Calculated properties

We ran MACE-MPA-0+D3(BJ) (machine-learned potential) on berlinite aluminum phosphate and found that its cell volume per atom is 13.0 Å³/atom. In experiments on it, the volume is 12.89 Å³/atom (diffraction). When B1 aluminum nitride is calculated with LDA, the cell volume per atom is 8.1 Å³/atom. In experiments on AlN (P63mc), the volume is 10.43 Å³/atom (diffraction). When Mg1 Pb1 S3 Zn1 (space group Imm2) is calculated with MACE-MPA-0+D3(BJ) (machine-learned potential), the cell volume per atom is 19.9 Å³/atom. When S4 V1 W1 (space group P21/c) (at 5 GPa) is calculated with PET-OMat-S (machine-learned potential), the cell volume per atom is 16.6 Å³/atom. When delafossite copper tantalum nitride (space group R-3m) is calculated with PET-OMat-S (machine-learned potential), the cell volume per atom is 12.6 Å³/atom. When it is measured, the volume is 12.38 Å³/atom (293 K, diffraction). When KNaF2 (space group R-3m) is calculated with PBE, the cell volume per atom is 16.2 Å³/atom. We ran SevenNet-l3i5 (machine-learned potential) on Ag2 Co1 Cu1 (space group Ama2) (-1% uniaxial strain along [010]) and found that its cell volume per atom is 14.9 Å³/atom. We ran PBE on barium orthotitanate (Ba2TiO4) (space group I4/mmm) and found that its cell volume per atom is 15.8 Å³/atom. Experimentally, Ba2TiO4 (P21/c) has a volume of 17.65 Å³/atom (diffraction). When Ge1 Sc2 Se2 Te2 (space group I-4m2) (+1% uniaxial strain along [100]) is calculated with PBEsol, the cell volume per atom is 25.8 Å³/atom. When N2 O1 Ti2 (space group Cmcm) (at 4 GPa) is calculated with AM05, the cell volume per atom is 13.1 Å³/atom. We ran PET-MAD-S 1.6 (machine-learned potential) on ordered Cd0.25Zn0.75S0.875Se0.125 (space group Cm) (-0.75% biaxial strain in the (010) plane) and found that its cell volume per atom is 21.2 Å³/atom. When Ga2 N1 P1 (space group P-4m2) (-3.6% uniaxial strain along [100]) is calculated with PBE, the cell volume per atom is 15.7 Å³/atom. When Li1 Pd3 (space group Pm-3m) is calculated with PET-OMat-S (machine-learned potential), the cell volume per atom is 14.6 Å³/atom. When In5P4Sb (space group R3m) (-3% biaxial strain in the (0001) plane) is calculated with GFN1-xTB (tight binding), the cell volume per atom is 26.9 Å³/atom. We ran PBE on titanium orthosilicate (TiSiO4) (space group R-3m) (at 8 GPa) and found that its cell volume per atom is 19.3 Å³/atom. We ran PET-MAD-S 1.6+D3(BJ) (machine-learned potential) on Cr1 S2 Se2 W1 (space group P3m1) (-1% biaxial strain in the (0001) plane) and found that its cell volume per atom is 18.2 Å³/atom.